Calculated properties

With AM05, we obtain for NiFe3O6 [Cmmm] (-1.5% uniaxial strain along [001]) a magnetic moment per atom of 0.42 μ_B/atom.

With DFT (r2SCAN), we obtain for Ti₂Co₄GeAl [P4/mmm] a ΔE_f of -0.46 eV per atom.

Calculations on ScRhAuSn [I4̄m2] with PET-OMat-S (machine-learned potential) yield an elastic stiffness coefficient c11 of 151.1 GPa, an elastic stiffness coefficient c12 of 87.31 GPa, an elastic stiffness coefficient c13 of 119.3 GPa, an elastic stiffness coefficient c33 of 132.5 GPa and an elastic stiffness coefficient c44 of 44.15 GPa.

With MACE-MPA-0 (machine-learned potential), we obtain for MnNi₄ [I4/m] (remark: without LO-TO splitting) a maximum zone-center phonon frequency (no LO-TO splitting) of 218 cm⁻¹.

With r2SCAN+rVV10, we obtain for NbWMo₂Te₈ [Pmm2] a calculated E_g of 0.00 eV.

Calculations on CuInTe2 [Pm] with rev-vdW-DF2 (remark: without LO-TO splitting) yield a maximum zone-center phonon frequency (no LO-TO splitting) of 186 cm⁻¹.

Calculations on Ti3NiS6 [R-3] with MS1 yield an average DOS within approximately ±0.2 eV of the Fermi level of 0.360 states/eV per atom.

Calculations on CoPt₃ [Pm3̄m] with PBEsol+DMFT yield a largest long-lived d-shell local moment in the paramagnetic state of 1.741 μ_B and a largest instantaneous d-electron local moment of 1.968 μ_B.

With rVV10, we obtain for Mn₃FePt₄ [P4/mmm] (remark: not the ground state) a cell volume per atom of 15.1 Å^3/atom.

Calculations on FeTi₂Si₂ [P4/mbm] (+1% equibiaxial strain in (100)) with BEEF-vdW yield a calculated E_g of 0.00 eV.

Calculations on epsilon-dititanium nitride [P4₂/mnm] with SevenNet-l3i5 (machine-learned potential) yield a ΔE_f of -1.38 eV per atom. Measurements on it find a formation enthalpy of -397.4 kJ/mol (handbook value quoted as experimental).

Calculations on diniobium carbide (Nb₂C) [P3̄m1] (strained +1.2% in shear between [11̄00] and [112̄0]) with PET-OMat-S (machine-learned potential) yield a strain energy E_s of 0.867 meV per atom and a shear stress of 1.604 GPa.